DFT results

Within r2SCAN and r2SCAN+rVV10, Cs2 H12 N6 Sn1 (space group P-3) is found to have an electronic permittivity of 3.08, an ionic permittivity of 3.21, a refractive index of 1.75, a birefringence of 0.057, a reflectance below the gap of 0.075 and an electronic polarisability of 22.2 Å³ per formula unit.
SrCrTeO6 (space group P-31c) was studied in r2SCAN and HSE06, where its electronic permittivity equals 3.74, its ionic permittivity equals 7.21, its refractive index equals 1.93, its birefringence equals 0.310, its reflectance below the gap equals 0.101 and its electronic polarisability equals 14.0 Å³ per formula unit.
As measured, GeO2 (P42/mnm) has an electronic permittivity of 4.1 (in the basal plane). As measured, GeO2 (hexagonal, P3121) has a size of the birefringence of 0.04. As measured, GeO2 (quartz, P3121) has a refractive index of 1.735. alpha-PbO2-type GeO2 (space group Pbcn) was studied in hybrid DFT (HSE06), where its electronic permittivity equals 3.95, its refractive index equals 1.99, its birefringence equals 0.047, its reflectance below the gap equals 0.109 and its electronic polarisability equals 3.24 Å³ per formula unit.
Cs1 I3 Ni1 (space group P63/mmc) was studied in hybrid DFT (HSE06), where its electronic permittivity equals 4.17, its refractive index equals 2.04, its birefringence equals 0.101, its reflectance below the gap equals 0.117 and its electronic polarisability equals 22.7 Å³ per formula unit.
Within hybrid DFT (HSE06), Cu5 O13 Sc5 (space group P1) is found to have an electronic permittivity of 6.62, a refractive index of 2.57, a birefringence of 0.710, a reflectance below the gap of 0.194 and an electronic polarisability of 41.3 Å³ per formula unit.
Ba1 Co1 O5 Te1 (space group C2/c) was studied in r2SCAN+U and HSE06 (remark: has imaginary modes), where its electronic permittivity equals 3.68, its ionic permittivity equals 8.18, its refractive index equals 1.92, its birefringence equals 0.072, its reflectance below the gap equals 0.099 and its electronic polarisability equals 13.0 Å³ per formula unit.
Within hybrid DFT (HSE06), B1 O6 Y3 (space group Cmc21) is found to have an electronic permittivity of 3.58, a refractive index of 1.89, a birefringence of 0.031, a reflectance below the gap of 0.095 and an electronic polarisability of 13.4 Å³ per formula unit.
Within hybrid DFT (HSE06), In1 Nb1 O4 (space group Pnc2) is found to have an electronic permittivity of 4.53, a refractive index of 2.13, a birefringence of 0.116, a reflectance below the gap of 0.130 and an electronic polarisability of 9.41 Å³ per formula unit.
Ba5 O10 Sb2 (space group Cmc21) was studied in hybrid DFT (HSE06), where its electronic permittivity equals 3.60, its refractive index equals 1.90, its birefringence equals 0.079, its reflectance below the gap equals 0.096 and its electronic polarisability equals 32.3 Å³ per formula unit.
Within hybrid DFT (HSE06), Ca3SnTe4 (space group P4/mmm) is found to have an electronic permittivity of 11.3, a refractive index of 3.36, a birefringence of 0.883, a reflectance below the gap of 0.293 and an electronic polarisability of 47.4 Å³ per formula unit.
Measurements on K2CO3 (P21/c) find a refractive index of 1.531 (monoclinic, at 589 nm). gamma-K2CO3 was studied in hybrid DFT (HSE06), where its electronic permittivity equals 2.24, its refractive index equals 1.50, its birefringence equals 0.111, its reflectance below the gap equals 0.039 and its electronic polarisability equals 6.48 Å³ per formula unit.
Within r2SCAN+U and HSE06, Mn1 Ni1 O12 V4 (space group C2) is found to have an electronic permittivity of 4.11, an ionic permittivity of 4.53, a refractive index of 2.03, a birefringence of 0.051, a reflectance below the gap of 0.115 and an electronic polarisability of 29.6 Å³ per formula unit.
Within r2SCAN and HSE06, O3-type NaCrS2 is found to have an electronic permittivity of 6.25, an ionic permittivity of 4.15, a refractive index of 2.50, a birefringence of 0.568, a reflectance below the gap of 0.184 and an electronic polarisability of 10.9 Å³ per formula unit.
Within hybrid DFT (HSE06), In1 S3 Sb1 (space group C2/m) is found to have an electronic permittivity of 7.89, a refractive index of 2.81, a birefringence of 0.601, a reflectance below the gap of 0.226 and an electronic polarisability of 20.3 Å³ per formula unit.
CaFe2O4-type BaLa2O4 was studied in hybrid DFT (HSE06), where its electronic permittivity equals 3.97, its refractive index equals 1.99, its birefringence equals 0.038, its reflectance below the gap equals 0.110 and its electronic polarisability equals 14.9 Å³ per formula unit.
In1 N1 O1 Zn1 (space group Pca21) was studied in DFT (r2SCAN), where its electronic permittivity equals 6.76, its ionic permittivity equals 5.55, its refractive index equals 2.60, its birefringence equals 0.177, its reflectance below the gap equals 0.198 and its electronic polarisability equals 8.59 Å³ per formula unit.
Within r2SCAN+U and HSE06, Mg1 Mn3 O12 Y4 (space group P-1) is found to have an electronic permittivity of 5.03, an ionic permittivity of 12.5, a refractive index of 2.24, a birefringence of 0.093, a reflectance below the gap of 0.147 and an electronic polarisability of 30.4 Å³ per formula unit.
Within r2SCAN+U and HSE06, Co1 Mg1 O12 P4 (space group C2/c) is found to have an electronic permittivity of 2.55, an ionic permittivity of 2.95, a refractive index of 1.60, a birefringence of 0.018, a reflectance below the gap of 0.053 and an electronic polarisability of 17.3 Å³ per formula unit.
As1 Sb1 Te3 (space group C2/m) was studied in r2SCAN and r2SCAN+rVV10, where its electronic permittivity equals 33.8, its ionic permittivity equals 65.8, its refractive index equals 5.81, its birefringence equals 2.134, its reflectance below the gap equals 0.499 and its electronic polarisability equals 34.4 Å³ per formula unit.
Within hybrid DFT (HSE06), Ag1 S8 Y5 (space group I-4) is found to have an electronic permittivity of 7.15, a refractive index of 2.67, a birefringence of 0.012, a reflectance below the gap of 0.208 and an electronic polarisability of 46.7 Å³ per formula unit.
Within hybrid DFT (HSE06), As1 Bi1 Cd2 O6 (space group Cmc21) is found to have an electronic permittivity of 3.91, a refractive index of 1.98, a birefringence of 0.119, a reflectance below the gap of 0.108 and an electronic polarisability of 16.6 Å³ per formula unit.
Hg1 Mg1 Te2 (space group Pmn21) was studied in hybrid DFT (HSE06), where its electronic permittivity equals 7.34, its refractive index equals 2.71, its birefringence equals 0.092, its reflectance below the gap equals 0.212 and its electronic polarisability equals 22.1 Å³ per formula unit.
Within hybrid DFT (HSE06), Cs1 O3 (space group P21/c) is found to have an electronic permittivity of 2.43, a refractive index of 1.56, a birefringence of 0.217, a reflectance below the gap of 0.048 and an electronic polarisability of 6.31 Å³ per formula unit.
Y2Be2GeO7 (space group P-421m) was studied in DFT (r2SCAN), where its electronic permittivity equals 3.53, its ionic permittivity equals 8.60, its refractive index equals 1.88, its birefringence equals 0.040, its reflectance below the gap equals 0.093 and its electronic polarisability equals 14.3 Å³ per formula unit.